Calculated properties

Formula & Space group & System & Method & Remark & Result & measured \\
\hline
K2HOBr & P21/m & (100) surface, 6.3 Å film & HSE & - & surface formation energy 0.19 J/m^2 & - \\
KLiCdO2 & C2/m & - & HSE & - & heat of formation -1.35 eV/atom & - \\
NaLiMgZrSe4 & P2/m & - & GGA-PBEsol & - & V/N 21.4 Å^3/atom & - \\
Mg4IrCu & P4/mmm & (101) surface, 9.1 Å film & r²SCAN & - & vacuum work function 3.17 eV & - \\
K3Ba6Bi2SbO3 & C2/m & - & HSE & - & V/N 31.2 Å^3/atom & - \\
ordered Hf0.5Zr0.5B2 & P6/mmm & (11-20) surface plane, slab thickness = 4.7 Å & r²SCAN & - & N(E) within ~0.2 eV of EF 0.361 states/eV per atom & - \\
wurtz-stannite Cu2ZnSiS4 & - & Pt(Zn), substitution level 1/4 & HSE & doubtful: it includes the strain energy of another functional's geometry & substitution energy E_sub 2.75 eV & - \\
TaPtTe5 & Cmcm & - & r2SCAN+D3(BJ) & - & a-axis length 3.743 Å; lattice parameter b 13.51 Å; c-axis length 15.50 Å; ρ 8.593 g/cm^3; mean nearest-neighbor separation 2.717 Å; average layer spacing d_avg 6.753 Å & - \\
Cr5Al6 & Immm & - & r²SCAN & not the ground state & N(E) within ~0.4 eV of EF 0.412 states/eV per atom; spin polarisation near the Fermi level -10.77 %; max. atomic spin moment ms 3.125 μB & - \\
ScPtGa & P-62m & W(Sc), W doping level: 16.7% & SCAN & - & N(E) within ~0.4 eV of EF 0.455 states/eV per atom & - \\
ScSiTe3 & P-31m & - & PET-OMat-S+D3(BJ) (machine-learned potential) & without LO-TO splitting & highest phonon wavenumber at q = 0 (without LO–TO splitting) 500 cm⁻¹ & - \\
ordered Mg0.5Zn0.5O & P4/nmm & (1 0 0) surface plane, slab thickness = 6.0 Å & GGA-PBEsol & - & surface formation energy 1.87 J/m^2 & - \\
Y4Cu3AgSe8 & P3m1 & - & HSE & - & alloy formation enthalpy from the P3m1 parent compounds YCuSe2 and YAgSe2 6.466 meV per atom & - \\
Cd4Hg2S3Te3 & Cm & - & PET-OMAD-S (machine-learned potential) & - & bulk modulus K 47 GPa & - \\
In5GaAs5Sb & Cm & neutral As interstitial, 36-atom cell, from the pure elements & GGA-PBEsol & doubtful & E_form 2.01 eV & - \\
SrAlSiH & P3m1 & - & HSE & - & heat of formation -0.49 eV/atom & - \\
Sc3Zn4Al2 & C2/m & (0 0 1) surface plane, slab thickness = 14.5 Å & HSE03 & - & calculated electronic band gap 0.00 eV & - \\
Mn2FeNiGe2 & Amm2 & - & GGA-PBEsol & - & ρ 8.667 g/cm^3; mean nearest-neighbor separation 2.371 Å; avg. distance from Fe to its 11 NNs 2.528 Å; avg. distance from Ni to its 11 NNs 2.543 Å & - \\
HfTe3 & P2_1/m & - & rev-vdW-DF2 & - & N(E) within ~0.4 eV of EF 0.351 states/eV per atom & - \\
Pb2Sn2S3Se & Pm & Al(Sn) (next to 4 S and 2 Se), substitution level 1/8 & GGA-PBEsol & - & a-axis length 7.203 Å; lattice parameter b 4.100 Å; c-axis length 7.203 Å; average of the 6 shortest interatomic distances from the doping site 2.642 Å; atomic volume change ΔΩ/Ω0 -0.933 % & - \\
MgGeP2 & I-42d & Be(Mg), substitution level 1/10 & HSE & doubtful: it includes the strain energy of another functional's geometry & substitution energy E_sub 0.78 eV & - \\
Sn4Ge4SeSTe6 & Cm & - & r2SCAN+rVV10 & - & reciprocal of the direction-averaged inverse hole effective mass 0.391 m_0; alloy formation enthalpy from the Pm parent compounds Sn2Ge2STe3 and Sn2Ge2SeTe3 0.111 meV per atom & - \\
BiAlB2O6 & C2 & - & PBE0 & doubtful: the cell isn't fully relaxed & calculated largest spacing between adjacent energy levels near the Fermi level 6.385 eV; calculated HOMO-LUMO gap 6.385 eV & - \\
Sc5S7 & C2/m & V(Sc)[0] (site 1 of 3), supercell size: 36 atoms, chemical potential limit: Sc-rich & HSE & doubtful: it includes the strain energy of another functional's geometry & E_form 3.59 eV & - \\
TiMo7 & P4/mmm & Nb(Mo) (site 2 of 4), substitution level 1/28 & r²SCAN & - & substitution energy E_sub -0.11 eV & - \\
YFBr2 & - & Te(Br) in a sheet, substitution level 1/18 & HSE & - & a-axis length 4.138 Å; lattice parameter b 4.318 Å; distance between the outermost atomic planes 4.264 Å; average of the 2 shortest interatomic distances from the doping site 3.104 Å; ΔA_atom/A_atom 0.335 % & - \\
Al3BP2As2 & Pmm2 & V(B)[0], 72-atom host supercell & LDA & doubtful & net spin magnetic moment per cell 0.000 μB; max. atomic spin moment ms 0.000 μB & - \\
InS & P-1 & - & r2SCAN+D3(BJ) & - & V/N 23.7 Å^3/atom & InS (Pnnm): volume 23.29 Å³/atom (diffraction) \\
Sc5MnCu4 & P4/mmm & (110) surface, 4.5 Å film & GGA-PBEsol & - & surface formation energy 1.33 J/m^2 & - \\
Sc2Rh6B & Fm-3m & (1 1 1) surface plane, slab thickness = 4.6 Å & HSEsol & - & calculated electronic band gap 0.00 eV & - \\
PbSn4SeTe4 & I4/mmm & (1 0 0) surface plane, slab thickness = 8.8 Å & GGA-PBEsol & - & calculated electronic band gap 0.24 eV & - \\
HfWSi & Pnma & Nb(Hf), substitution level 1/8 & LDA & - & N(E) within ~0.4 eV of EF 0.447 states/eV per atom & - \\